Crystal, Symmetry, Functional, Remark, Result, experiment
CoRbF3, Pm-3m, "r2SCAN+U, with HSE06's ε∞", the highest of several, LO phonon at Γ 476 cm⁻¹, -
Cs4GeP4Se12, Pca21, r2SCAN meta-GGA, -, volume 34 Å³/atom, "volume 32.01 Å³/atom (293 K, diffraction)"
CdYb2S4, Fd-3m, rVV10, -, spin moment of Yb 0.52 μB, -
alpha-CuN3, -, LAK, -, lattice constant a 8.675 Å; lattice constant c 5.818 Å, "a = 8.653, c = 5.594 Å"
Ti2CS, P63/mmc, r2SCAN meta-GGA, -, formation energy -1.4 eV/atom, -
Fe4PrP12, Im-3, vdW-DF-cx, -, bulk modulus 167 GPa, -
C15 TaCo2, Fd-3m, revPBE+D3, -, formation energy -0.3 eV/atom, -
NaCl-type KBr, -, BLYP, -, electronic permittivity 2.43, "electronic permittivity 2.3 (NaCl type, infrared reflectivity oscillator fit)"